* monoclinic ordered ZnS0.5Se0.5 in #8: PBEsol V/N 20.7 Å³ per atom
* TeO2 in P43212: CHGNet 0.3.0 (machine-learned potential) V/N 16.0 Å³ per atom; vs experiment: volume 14.70 Å³/atom (diffraction)
* orthorhombic titanium (Ti) in #63: SevenNet-0 (machine-learned potential) V/N 17.4 Å³ per atom; vs experiment: Ti (P63/mmc): volume 17.64 Å³/atom (diffraction)
* orthorhombic Sn2Zr2GeC3 in #35: PET-MAD-S 1.6 (machine-learned potential) V/N 18.9 Å³ per atom
* trigonal GeSiCSn in #156: PBEsol V/N 18.3 Å³ per atom
* anatase titanium(IV) oxide: rigid-ion Morse (force field) V/N 11.4 Å³ per atom; vs experiment: volume 11.36 Å³/atom (diffraction)
* orthorhombic HgYCsSe3 in #63: r²SCAN V/N 32.0 Å³ per atom; vs experiment: volume 30.65 Å³/atom (153 K, diffraction)
* triclinic SnPbGe2Bi4Te10 in #1: PBEsol V/N 32.7 Å³ per atom
* monoclinic La4N3H3 in #10: PET-OMAD-S (machine-learned potential) V/N 16.4 Å³ per atom
* monoclinic Al8In2P5SbAs4 in #8: PBEsol V/N 23.6 Å³ per atom
* orthorhombic VTiO4 in #65: PET-OMat-S (machine-learned potential) V/N 10.5 Å³ per atom
* yuanjiangite (SnAu): PBE V/N 24.1 Å³ per atom; vs experiment: volume 22.35 Å³/atom (diffraction)
* rhombohedral Ti2NiMn3O8 in #166: PBEsol (remark: not the ground state) V/N 10.9 Å³ per atom
* monoclinic SnZrSe4 in #10: LDA V/N 24.6 Å³ per atom
* CoIr3 in Imm2: MACE-MPA-0 (machine-learned potential) V/N 13.7 Å³ per atom
* rhombohedral dichromium tritelluride (Cr2Te3) in #148: PBEsol V/N 23.7 Å³ per atom; vs experiment: Cr2Te3 (P-31c): volume 24.27 Å³/atom (diffraction)
* YBiTe3 in R3m: SevenNet-0+D3(BJ) (machine-learned potential) V/N 33.3 Å³ per atom
* cubic PdCdLi2 in #225: PBE V/N 15.4 Å³ per atom
* tetragonal ordered Ta0.5Nb0.5S4 in #89: SevenNet-l3i5 (machine-learned potential) V/N 19.2 Å³ per atom
* monoclinic MoBaAs2O8 in #12: SevenNet-l3i5 (machine-learned potential) V/N 16.1 Å³ per atom
* Sc4AlN5 in C2/m: PBEsol V/N 10.7 Å³ per atom
* Co3Fe in Pm-3m: EAM (force field) V/N 11.3 Å³ per atom
* Cs2Pd3S4 in Fmmm: PBEsol V/N 25.9 Å³ per atom; vs experiment: Cs2Pd3S4 (C2/m): volume 25.94 Å³/atom (diffraction)
* PbSnTe2 in P4/mmm: PBEsol V/N 32.1 Å³ per atom